According to vdW-DF, AlBN2 (Cmm2) has a volume of 12.4 Å³/atom. According to r²SCAN, SnSi5Ge6 (Pm) (-0.8% uniaxial deformation along [100]) has a volume of 22.3 Å³/atom. At the LDA level, InB3N3As (Pmm2) shows a volume of 18.1 Å³/atom. When NiMn (Pm-3m) is measured, the volume is 13.23 Å³/atom (diffraction). According to MEAM (force field), β-NiMn has a volume of 11.7 Å³/atom. At the PBEsol level, ordered ZnSe0.5Te0.5 (R3m) shows a volume of 25.2 Å³/atom. At the PBE level, ordered Si0.5Sn0.5 (P3m1) shows a volume of 27.9 Å³/atom. At the PBEsol level, TiTa2Nb2N5 (R-3m) shows a volume of 10.3 Å³/atom. According to PBEsol, ordered Mg2Ge0.5Si0.5O4 (P3m1) has a volume of 10.7 Å³/atom. In experiments on unstrained LaNi5 (P6/mmm), the volume is 14.46 Å³/atom (diffraction). At the LDA level, CaCu5-type LaNi5 (P6/mmm) (-0.5% biaxial strain in the (0001) plane) shows a volume of 13.2 Å³/atom. At the PBEsol level, Na3Bi (Fm-3m) shows a volume of 27.4 Å³/atom. At the PBE level, Hf3TiN4 (I4/mmm) (+2.4% biaxial strain in the (001) plane) shows a volume of 11.7 Å³/atom. At the PBEsol level, LiNbP2 (R-3m) shows a volume of 16.3 Å³/atom. At the r²SCAN level, ZrC2O6 (C222) (1.5 GPa) shows a volume of 12.2 Å³/atom. As measured, K3Sb (Fm-3m) has a volume of 38.29 Å³/atom (diffraction). According to PET-OMAD-S (machine-learned potential), cubic K3Sb (Fm-3m) has a volume of 36.8 Å³/atom. At the PBEsol level, MgCdZnO3 (P-3m1) (P-3m1-ordered, unlike-pair fraction 33%) shows a volume of 10.7 Å³/atom. At the rVV10 level, AuO2 (Cmcm) shows a volume of 13.7 Å³/atom.